We ran SevenNet-0 (machine-learned potential) on SrLaF5 in C2/c and found that its mean atomic volume is 15.6 Å3/atom.

When cubic Pb3Sr in Pm-3m is calculated with r2SCAN, the mean atomic volume is 31.4 Å3/atom. Experimentally, Pb3Sr (P4/mmm) has a volume of 30.84 Å³/atom (diffraction).

When CuPAsN in C2 is calculated with r2SCAN, the mean atomic volume is 14.6 Å3/atom.

When orthorhombic Al3Co5 in Cmmm is calculated with EAM (force field), the mean atomic volume is 10.7 Å3/atom.

When tetragonal NbRbFr2Te4 in I-42m is calculated with PBEsol, the mean atomic volume is 46.0 Å3/atom.

When monoclinic Sr2Cs2STe2 in C2/m is calculated with LDA, the mean atomic volume is 41.3 Å3/atom.

We ran rigid-ion Morse (force field) on monoclinic Zn2Mg2SrO5 in C2/m and found that its mean atomic volume is 11.2 Å3/atom.

When tetragonal AuRb5O2Te in P4/mmm is calculated with SCAN, the mean atomic volume is 33.7 Å3/atom.